Calculated properties

HSE06 hybrid DFT gives Ti2Sn (space group Cmmm) a mean atomic volume of 18 Å³ per atom. Experimentally, Ti2Sn (P63/mmc) has a volume of 17.81 Å³/atom (diffraction).